DFT results

Formula & Space group & Case & Functional & Remark & Average volume per atom [Å³/atom] & measured \\
\hline
GeSe2 & P3221 & - & MACE-MPA-0 (machine-learned potential) & - & 27 & - \\
cubic TiC & - & at 2.5 GPa & GFN1-xTB (tight binding) & - & 10 & TiC (Fm-3m) at ambient pressure: volume 10.13 Å³/atom (diffraction) \\
ReNi$_{2}$Si & Fm$\bar{3}$m & - & SevenNet-l3i5 (machine-learned potential) & - & 12 & - \\
Ga2AlBN4 & Pm & -3% biaxial strain in the (001) plane & GGA-PBEsol & - & 9 & - \\
HfTiVN$_{3}$ & P3m1 & +0.8% biaxial strain in the (11-20) plane & GGA-PBE & doubtful & 10 & - \\
tetragonal BaTiO$_{3}$ & P4mm & - & GGA-PBEsol & - & 13 & volume 12.85 Å³/atom (diffraction) \\
Mn$_{2}$NiAuBi$_{2}$ & R3m & - & GGA-PBE & - & 21 & - \\
cubic double perovskite Sr$_{2}$NiWO$_{6}$ & - & - & PET-OMat-S (machine-learned potential) & - & 13 & Sr2NiWO6 (I4/m): volume 12.22 Å³/atom (diffraction) \\
Ba$_{3}$Ti$_{2}$SnO$_{9}$ & P4/mmm & +0.8% biaxial strain in the (100) plane & SevenNet-l3i5 (machine-learned potential) & - & 14 & - \\
PtPdNi$_{2}$Si$_{4}$ & Pm & - & RPBE & - & 14 & - \\
CuO & P6$_{3}$/mmc & at 1 GPa & DFT-LDA & doubtful: it relaxed to a cell whose proportions differ from the given one's by over 8% & 11 & CuO (C2/c) at ambient pressure: volume 10.13 Å³/atom (diffraction) \\
InGa7PAs7 & Cm & - & PBE+D4 & - & 23 & - \\